Simulation summary

1. Ba2AuSi in R3m: PBEsol K0 16 GPa
2. MgTaNi2 intermetallic in P4/mmm, no. 123: PBEsol Debye temperature (elastic) 329.4 K
3. barium zinc hydride (Ba2ZnH6) in P-3m1, no. 164, (0001) in-plane biaxial strain of +2.4%, no out-of-plane cell relaxation: r2SCAN mean NN distance 2.063 Å, smallest first-neighbour distance of barium 2.741 Å, longest Ba bond length in the first coordination shell 2.927 Å
4. Ge3Si7 in R3m, no. 160, -0.75% isotropic strain within the (0001) plane: HSE06 (0001) out-of-plane strain 0.299 %
5. In2Al2N3P in Cm, no. 8: BEEF-vdW formation energy -0.4 eV atom⁻¹
6. Li2Ba2SbBi in P-6m2: SevenNet-l3i5 (machine-learned potential) single-crystal elastic constant C44 15.79 GPa, Poisson's ratio from the Hill-averaged bulk and shear moduli 0.319, polycrystalline longitudinal sound velocity 3.092 km/s, speed of sound (shear waves, polycrystal) 1.593 km/s, Debye temperature (elastic) 166.0 K
7. SiGe in R-3m, no. 166, +2% isotropic strain within the (11-20) plane: r2SCAN elastic strain energy 10.20 meV/atom, ⟨σ∥⟩ (tension positive) 3.706 GPa
8. Li2MgGeS4 in I-4, no. 82: r2SCAN lattice parameter a 5.627 Å, cell parameter along the c axis 10.57 Å, calculated density 2.373 g/cm3, mean NN distance 2.308 Å, average distance d_avg from S to the 4 nearest atoms 2.392 Å
9. Pb2InTaO6 in P4/mmm: HSE06 calculated band gap 2.8 eV
10. SrLaAg2Bi2 intermetallic in P-3m1, no. 164: HSE06 lowest ω_opt(Γ) (< 0 if imaginary) 44.79 cm^-1
11. MgHg2Se3 in P63mc: PET-MAD-S 1.6 (machine-learned potential) lowest ω_opt(Γ) (< 0 if imaginary) 17.98 cm^-1, directionally averaged lattice thermal conductivity κL at room temperature 0.981 W m-1 K-1, 300 K lattice thermal conductivity (LTC) transverse to the c axis 1.120 W m-1 K-1, κL,c(300 K) 0.703 W m-1 K-1, average lattice thermal conductivity of the isotopically pure crystal at room temperature 0.994 W m-1 K-1
12. chalcostibite CuSbS2 in Pnma, -0.5% biaxial strain in the (001) plane: r2SCAN (remark: without LO-TO splitting) highest Γ-point phonon frequency 343 cm^-1 [expt.: CuSbS2 (chalcostibite, Pnma): highest zone-centre phonon 335 cm⁻¹ (film, Raman)]
13. TaNb2Hg6In3 in Cmmm, on the lattice of TaNb2Au6In3: PET-OMAD-S (machine-learned potential) lowest ω_opt(Γ) (< 0 if imaginary) 57.00 cm^-1
14. Si2C3 in I-4m2: GFN1-xTB (tight binding) mean atomic volume 10 A^3/atom
15. yttrium scandium oxide (Y3ScO) in Pm-3m, no. 221: HSE06 lowest ω_opt(Γ) (< 0 if imaginary) 142.5 cm^-1
16. LiIn2SbTe2 in I-4m2: PBEsol (remark: without LO-TO splitting) highest Γ-point phonon frequency 335 cm^-1
17. lead zinc tin telluride (Pb2ZnSnTe4) in R-3m, no. 166, fixed Pb2CdSnTe4 cell: r2SCAN density of states within about 0.2 eV of the Fermi energy 0.026 states/eV per atom
18. magnesium cadmium zinc oxide (Mg3CdZn2O6) in P3m1, no. 156: SevenNet-l3i5 (machine-learned potential) lowest ω_opt(Γ) (< 0 if imaginary) 45.03 cm^-1
19. rocksalt ZrN, -0.8% isotropic strain within the (110) plane: r2SCAN mean atomic volume 12 A^3/atom [expt.: unstrained ZrN (Fm-3m): volume 11.99 Å³/atom (diffraction)]
20. yttrium gallium fluoride (YGaF6) in R-3, no. 148: r2SCAN lowest ω_opt(Γ) (< 0 if imaginary) 94.66 cm^-1, average electronic part of the relative permittivity 2.073, direction-averaged n(0) 1.440, birefringence (ne − no) 0.007
21. Ta3NbRu2 in Amm2: MACE-MPA-0 (machine-learned potential) mean atomic volume 17 A^3/atom
22. NiAs-type MgS in P6_3/mmc, no. 194: PBEsol total (electronic + ionic) dielectric constant 14 [expt.: MgS (rock salt, Fm-3m): static permittivity 11]
23. cesium potassium cadmium arsenide (CsKCd2As2) in P-3m1, no. 164: HSE06 mean atomic volume 33 A^3/atom
24. Ba2SeH2 in P-3m1, no. 164: r2SCAN mh* (harmonic average over directions) 0.708 m0
25. ruthenium palladium platinum oxide (Ru2PdPtO8) in Immm, no. 71: HSE06 density of states within about 0.4 eV of the Fermi energy 0.257 states/eV per atom
26. cadmium zirconium oxide (Cd2ZrO4) in Imma, no. 74: r2SCAN (remark: without LO-TO splitting) highest Γ-point phonon frequency 633 cm^-1
27. Mg4Ga2AsPN8 in Pm, no. 6: r2SCAN (remark: doubtful) mh* (harmonic average over directions) 1.728 m0
28. lutetium scandium nitride (LuSc3N4) in P-43m, no. 215: PET-MAD-S 1.6+D3(BJ) (machine-learned potential) K0 137 GPa
29. B2PSb in P-4m2, no. 115: PET-MAD-S 1.6 (machine-learned potential) mean atomic volume 15 A^3/atom
30. Li2MgZnBi2 intermetallic in P-4m2, no. 115, fixed Li2MgZnSb2 cell: r2SCAN (remark: without LO-TO splitting) highest Γ-point phonon frequency 359 cm^-1
31. Ag2BrI in P42cm: GW (G0W0 from HSE06) calculated Eg^dir 3.760 eV
32. Mg2Sn2Se3Te in Cm, on the lattice of Mg2Pb2Se3Te: B1WC calculated Eg^dir 1.312 eV